First-principles data

monoclinic In$_{3}$GaAl$_{2}$As$_{6}$ (space group No. 8), ε$_{biax}$ = +2.4% in the (001) plane
functional: HSE06
theoretical lowest direct band-gap energy E$_{dir}$: 0.931 eV
median photon energy of the optical transitions: 4.584 eV
strain energy: 10.19 meV atom⁻¹
average in-plane stress (tensile positive): 2.658 GPa

trigonal Sn$_{5}$SSe$_{9}$ (space group No. 156)
functional: r2SCAN+D3(BJ)
E$_{form}$: -0.5 eV atom⁻¹

RbAgRuCl6 (space group P312)
functional: MACE-MPA-0 (machine-learned potential)
compression modulus: 11 GPa

monoclinic P$_{4}$S$_{9}$ (space group No. 14), under uniaxial strain of -1% in the [100] direction
functional: HSE06+D3(BJ)
remark: doubtful: the k-points may have missed a band edge, or a crossing of bands
CBM effective mass: 1.20 m_0

orthorhombic Nb$_{2}$MoO$_{8}$ (space group No. 35), under uniaxial strain of -2.4% in the [010] direction
functional: PET-MAD-S 1.6 (machine-learned potential)
strain energy: 6.463 meV atom⁻¹
applied uniaxial stress (σ > 0 for tension): -6.116 GPa

RuCu3Al3 (space group R3m), +1% uniaxial strain along [11-20]
functional: HISS
near-Fermi-level density of states (DOS, window half-width ≈ 0.2 eV): 0.331 states/eV per atom
strain energy: 0.780 meV atom⁻¹
applied uniaxial stress (σ > 0 for tension): 1.372 GPa

trigonal SrRhO$_{6}$I (space group No. 149)
functional: HSE06
c-axis lattice parameter: 5.397 Å
ρ: 5.474 g/cm3

rhombohedral Sc$_{8}$AsP$_{3}$Te$_{4}$ (space group No. 166)
functional: PBEsol
remark: without LO-TO splitting
ω$_{max}$(Γ): 336 cm⁻¹

monoclinic Pd$_{2}$SnS$_{6}$ (space group No. 12)
functional: r²SCAN
theoretical lowest direct band-gap energy E$_{dir}$: 0.999 eV

C4H5N3O5 (space group P-1), -1.2% biaxial strain in the (001) plane
functional: r2SCAN+D4
remark: doubtful
hole eff. mass (directional harmonic avg.): 3.619 m_0

tetragonal Sc$_{4}$Ga$_{2}$O (space group No. 139)
functional: MACE-MPA-0 (machine-learned potential)
V/N: 19 Å³ per atom

monoclinic Mn$_{3}$Pt$_{7}$ (space group No. 12), without spin polarization
functional: PBEsol
V/N: 14 Å³ per atom

cubic Ga (space group No. 205)
functional: WC
V/N: 18 Å³ per atom
experimental value: Ga (Cmcm): volume = 18.63 Å³/atom (220 K, diffraction)

orthorhombic CsPbBr3 (space group Pnma), -2.4% uniaxial strain along [010]
functional: r²SCAN
a-axis length: 9.982 Å
cell length b: 4.499 Å
c-axis lattice parameter: 17.01 Å
ρ: 5.040 g/cm3
average distance from each atom to its closest neighbor: 3.110 Å
shortest bond length from Br to its first coordination sphere: 2.869 Å
experimental value: CsPbBr3 (perovskite, Pnma): a = 5.874 Å (on the paper's own axes); unstrained CsPbBr3 (orthorhombic, Pnma): density = 4.87 g/cm³ (300 K)

trigonal KNiRhCl$_{6}$ (space group No. 149)
functional: PBEsol
theoretical VBM–CBM gap: 1.2 eV

monoclinic BaSiN$_{2}$O$_{8}$ (space group No. 12)
functional: BEEF-vdW
CBM effective mass: 0.79 m_0

monoclinic Bi$_{3}$SbSe$_{2}$Te$_{4}$ (space group No. 6), ε$_{biax}$ = +1% in the (010) plane
functional: PET-MAD-S 1.6+D3(BJ) (machine-learned potential)
V/N: 33 Å³ per atom

monoclinic ZnNbVO$_{6}$ (space group No. 8)
functional: r²SCAN
V/N: 12 Å³ per atom

trigonal Pb$_{5}$SnS$_{3}$Te$_{3}$ (space group No. 156), under uniaxial strain of +1.2% in the [0001] direction
functional: r²SCAN
hole eff. mass (directional harmonic avg.): 0.187 m_0
strain energy: 0.566 meV atom⁻¹
applied uniaxial stress (σ > 0 for tension): 0.523 GPa

Mn2N (space group P63/mmc)
functional: PET-OMat-S (machine-learned potential)
C44: 162.2 GPa
Poisson's ratio (Hill): 0.270
longitudinal acoustic velocity (polycrystalline average): 8.758 km/s
v$_{t}$ (polycrystal): 4.914 km/s
θ$_{D}$ from the mean sound velocity: 789.6 K

rhombohedral Zr$_{2}$VAl$_{3}$ (space group No. 166), FM ordering
functional: PBEsol
V/N: 17 Å³ per atom

CsAg2P (space group I41/amd), on the lattice of CsAu2P
functional: r²SCAN
average distance from each atom to its closest neighbor: 2.691 Å
mean distance d$_{avg}$ of the 2 nearest atoms from the Ag site: 2.319 Å

cubic LaPb (space group No. 221), constrained to the LaIn lattice
functional: r²SCAN
theoretical VBM–CBM gap: 0.0 eV

trigonal Ga$_{6}$NP$_{4}$As (space group No. 156)
functional: SevenNet-l3i5 (machine-learned potential)
wavenumber of the lowest-lying optical phonon at the Brillouin zone centre (negative if imaginary): 40.94 cm⁻¹

tetragonal WGa$_{8}$ (space group No. 139)
functional: HSE06
E$_{form}$: 0.2 eV atom⁻¹

triclinic In$_{4}$Hf$_{2}$GeO$_{12}$ (space group No. 1), constrained to the In$_{4}$Hf$_{2}$SnO$_{12}$ lattice
functional: r²SCAN
CBM effective mass: 0.30 m_0

Sc2AuIn3 (space group P3m1)
functional: r²SCAN
E$_{form}$: -0.6 eV atom⁻¹

tetragonal FeIrO$_{4}$ (space group No. 109)
functional: r²SCAN
remark: doubtful
V/N: 10 Å³ per atom

tetragonal Cu$_{2}$CaSiTe$_{4}$ (space group No. 121)
functional: r²SCAN
E$_{form}$: -0.5 eV atom⁻¹

monoclinic Ca$_{3}$V$_{2}$O$_{8}$ (space group No. 5)
functional: AM05
remark: doubtful: it includes the strain energy of another functional's geometry
E$_{form}$: -2.9 eV atom⁻¹
experimental value: Ca3V2O8 (R3c): formation enthalpy = -3782.5 kJ/mol (298 K)

NbSe2 (space group P63mc)
functional: LDA
near-Fermi-level density of states (DOS, window half-width ≈ 0.4 eV): 0.744 states/eV per atom

Sn2SeTe (space group Cm), on the lattice of Pb2SeTe
functional: LDA
remark: doubtful: the gap is so narrow that the bands may be inverted
hole eff. mass (directional harmonic avg.): 0.140 m_0